DFT results

Calculations on monoclinic ordered Mg₀.₈₇₅Zn₀.₁₂₅O in #8 with HISS yield a calculated widest band gap in the vicinity of the Fermi level of 5.588 eV and a calculated energy gap between occupied and unoccupied states of 5.588 eV.

With DFT-r2SCAN, we obtain for a Si-on-Ga substitution in tetragonal Mg₉InGa₂ in #123 (1 out of 8) a length of lattice vector a of 4.378 Å, a lattice parameter c of 12.98 Å, an avg. dopant–NN distance (12 neighbors) of 3.043 Å and a per-atom volume change ΔV/V_0 of -0.391 %.

With DFT-PBEsol, we obtain for the (110) surface of Y2Ni3 in Cmce (6.6 Å film) a calculated electronic band gap of 0.00 eV.

Calculations on orthorhombic Ru₂PtNiAl₄ in #25 with DFT-PBEsol yield a density of states within about 0.4 eV of the Fermi energy of 0.295 states/eV per atom.

Calculations on a neutral V-on-Te antisite in VPt2Se4Te2 in C2/m (27-atom cell, from the pure elements) with HSE06+D3(BJ) (remark: doubtful: it includes the strain energy of another functional's geometry) yield an E_f of 0.93 eV.

Calculations on orthorhombic PtPdGe₂ in #31 with DFT-PBEsol yield a cell volume per atom of 16.0 Å³/atom.

With r²SCAN+SOC, we obtain for a Sn-on-Ti substitution in C54 TiSi₂ (1 out of 12) an energy of substitution of 5.13 eV.

With DFT-r2SCAN, we obtain for Co2Ir3Al5 in C2/m a cell volume per atom of 12.7 Å³/atom.

With DFT-r2SCAN, we obtain for a neutral Y monovacancy in tetragonal Y₂PdAg in #123 (32-atom supercell, referenced to the pure elements) an E_f of 1.76 eV.

With r²SCAN+SOC, we obtain for W2Si14GeC15 in Cm a density of states within about 0.4 eV of the Fermi energy of 0.151 states/eV per atom.

With DFT-PBEsol, we obtain for monoclinic HfW₃C₄ in #12 a formation enthalpy of -0.17 eV per atom.

When bulk ZnV2O6 (C2/m) is measured, the smallest direct gap is 2.6 eV (powder, diffuse reflectance). Calculations on the orthorhombic ZnV₂O₆(110) surface in #38 (7.4 Å thin film) with DFT-HSE06 yield a calculated minimum direct energy gap of 3.696 eV.

With PET-OMAD-S (machine-learned potential), we obtain for monoclinic Al₄NAsBiSb in #6 a formation enthalpy of -0.23 eV per atom.

With DFT-r2SCAN, we obtain for rhombohedral Rb₂CdSnCl₆ in #148 a cell volume per atom of 30.4 Å³/atom.

With DFT-PBEsol, we obtain for GaAl4PSb4 in Imm2 a cell volume per atom of 27.1 Å³/atom.

With DFT-PBEsol, we obtain for a (100)-oriented film of Sc₂Pt₅Zn (≈8-Å-thick layer with the outermost Pt substituted by Rh, indices in the ordered crystal's lattice basis) a work function Φ of 4.05 eV.

Calculations on the (001) surface of Zr6Zn5In in Immm (13.1 Å film) with SevenNet-l3i5 (machine-learned potential) yield a surface energy per unit area of 1.18 J m-2.

Calculations on the (11-20) surface of AgCuAl4 in P3m1 (4.2 Å film) with DFT-PBEsol yield a calculated electronic band gap of 0.00 eV.

In the lab, PtAl (P213) shows a formation enthalpy of -47.95 kcal/mol (298 K). Calculations on B20 PtAl in #198 with DFT-PBEsol yield a formation enthalpy of -1.05 eV per atom.

With DFT-r2SCAN, we obtain for the monoclinic Ba₂CN₂Br₂(010) surface in #12 (9.2 Å thin film) a surface energy per unit area of 0.35 J m-2.

Calculations on trigonal LaYZn₂In₂ in #164 with DFT-HSE06 yield a density of states within about 0.2 eV of the Fermi energy of 0.437 states/eV per atom.

Calculations on the orthorhombic Zr₂CoSi(010) surface in #26 (15.9 Å thin film) with optB88-vdW yield a work function Φ of 3.64 eV.

Calculations on orthorhombic TaW₄Al₆ in #38 with EAM (force field) yield a highest phonon frequency at q = 0 for the cell used in the calculation of 304.2 1/cm.

With DFT-HSE06, we obtain for the rhombohedral ScZrN₂(11-20) surface in #166 (4.8 Å thin film) a work function Φ of 2.39 eV.